First-principles data

We ran HISS on Co$_{2}$LuGe$_{2}$ (I4/mmm) (-3% uniaxial strain along [001]) and found that its volume is 14.6 Å³ per atom. When AgInS$_{2}$ (silver indium sulfide) (R-3m) is calculated with vdW-DF2, the volume is 23.1 Å³ per atom. When AgInS2 (R-3m) is measured, the volume is 19.76 Å³/atom (diffraction). When Al$_{3}$MoHf$_{2}$ (R-3m) is calculated with DFT (r2SCAN), the volume is 17.4 Å³ per atom. When Sc$_{2}$MgO$_{4}$ (Cmce) is calculated with hybrid DFT (HSE06), the volume is 11.5 Å³ per atom. When CuScS$_{2}$ (P3m1) is calculated with DFT (r2SCAN), the volume is 18.1 Å³ per atom. When CuScS2 (P3m1) is measured, the volume is 18.40 Å³/atom (diffraction). We ran DFT (LDA) on KNO2 (Cm) and found that its volume is 16.7 Å³ per atom. Experimentally, it has a volume of 18.41 Å³/atom (diffraction). We ran DFT (PBEsol) on SnGe$_{3}$SeTe$_{3}$ (R3m) and found that its volume is 26.1 Å³ per atom. We ran PET-MAD-S 1.6 (machine-learned potential) on Ta$_{3}$P$_{5}$ (Cmcm) (+3% biaxial strain in the (010) plane) and found that its volume is 19.6 Å³ per atom. We ran MACE-MPA-0 (machine-learned potential) on Cr$_{2}$Mo$_{3}$VW$_{2}$ (I4mm) and found that its volume is 14.6 Å³ per atom. We ran optPBE-vdW on Pb$_{5}$SnTe$_{6}$ (P-31m) and found that its volume is 36.1 Å³ per atom. We ran DFT (PBEsol) on MgScPt (I4mm) and found that its volume is 18.3 Å³ per atom. We ran SevenNet-l3i5 (machine-learned potential) on ZnCdSe$_{2}$ (R3m) (-2% biaxial strain in the (0001) plane) and found that its volume is 26.1 Å³ per atom. We ran vdW-DF3-opt1 on NiY$_{2}$Mg (Cmmm) and found that its volume is 22.7 Å³ per atom. We ran MACE-MPA-0 (machine-learned potential) on Cu$_{2}$SnS$_{3}$ (dicopper tin trisulfide) (Cmc2$_{1}$) and found that its volume is 20.4 Å³ per atom. As measured, Cu2SnS3 (Cc) has a volume of 20.11 Å³/atom (diffraction). We ran r²SCAN+D4 on Sr$_{5}$BaSSe$_{3}$Te$_{2}$ (Cm) (-2.4% uniaxial strain along [100]) and found that its volume is 32.6 Å³ per atom. We ran PET-OMAD-S+D3(BJ) (machine-learned potential) on Cd$_{3}$Mg$_{2}$S$_{5}$ (Imm2) and found that its volume is 23.1 Å³ per atom. When InAg$_{2}$Cu (I4/mmm) is calculated with r²SCAN+rVV10, the volume is 16.6 Å³ per atom. When RbCdYBr3Cl3 (P1) is calculated with optB88-vdW (remark: doubtful: it relaxed to a cell whose proportions differ from the given one's by over 8%), the volume is 33.8 Å³ per atom. We ran PET-OMat-S (machine-learned potential) on Ti3ZnC (P63/mmc) and found that its volume is 14.3 Å³ per atom. We ran PET-OMat-S (machine-learned potential) on Ti$_{5}$Rh$_{4}$Ru (P4/mmm) and found that its volume is 14.9 Å³ per atom. We ran hybrid DFT (HSE06) on Sb$_{2}$Se$_{3}$ (antimony selenide) (R-3c) and found that its volume is 32.7 Å³ per atom. Measurements on Sb2Se3 (Pnma) find a volume of 27.09 Å³/atom (diffraction). When Na2YLiI5Br (P1) is calculated with PET-OMat-S (machine-learned potential), the volume is 38.6 Å³ per atom. When Zn$_{7}$S$_{3}$Te$_{4}$ (Imm2) is calculated with Stillinger-Weber (force field), the volume is 24.7 Å³ per atom. When Zn$_{4}$CdS$_{5}$ (R3m) is calculated with PET-OMat-S (machine-learned potential), the volume is 21.3 Å³ per atom.